triclinic C$_{14}$H$_{14}$B$_2$N$_2$O$_{12}$Pt (space group P$\bar{1}$, #2) by HSE06+D3(BJ) -> computed minimum vertical band gap 3.046 eV
monoclinic calcium thiosilicate (space group P2$_1$/m, #11) by r²SCAN -> computed minimum vertical band gap 3.207 eV
chalcopyrite magnesium silicon phosphide, uniaxial [110] strain of -1.5% by QSGW -> computed minimum vertical band gap 2.317 eV [observed: unstrained MgSiP2 (chalcopyrite, I-42d): band gap 2.34 eV (UV-vis-NIR transmittance)]
ReSTe (space group F-43m), +3% biaxial strain in the (111) plane, other dimensions held by revM06 (remark: doubtful: the step to a band edge, which was taken from another method's bands, may not hold here) -> computed minimum vertical band gap 2.131 eV
Cd3SbI3 (space group Pm) by HSE -> computed minimum vertical band gap 1.463 eV
tetragonal O$_3$SnTi (space group I4/m, #87), fixed PbTiO$_3$ cell by HSEsol -> computed minimum vertical band gap 2.296 eV
Y2Zr2O7 (space group Fd-3m) by GGA-PBEsol -> computed minimum vertical band gap 2.776 eV
Cs3Rb2AuSbP (space group R3m) by MS0 -> computed minimum vertical band gap 1.657 eV